Formula & Symmetry & Case & Theory & Result & lab value \\
\hline
TiO$_{2}$ & #180 & - & rigid-ion Morse (force field) & atomic volume 19 Å³ per atom & TiO2 (P42/mnm): volume 10.39 Å³/atom (300 K, diffraction) \\
HfZrO$_{4}$ & #7 & - & r2SCAN meta-GGA & lowest optical phonon frequency at Γ (imaginary shown as negative) 108.8 1/cm; average ε$_{∞}$ 4.699; n$_{avg}$ (long-wavelength limit, mean over directions) 2.168 & - \\
CuNiSb$_{2}$ & #164 & - & DFT-LDA & calculated E$_{g}$ 0.0 eV & - \\
NbRh & #51 & uniaxial strain ε = -2% along [010] & r2SCAN meta-GGA & atomic volume 16 Å³ per atom & unstrained NbRh (Pmma): volume 15.25 Å³/atom (diffraction) \\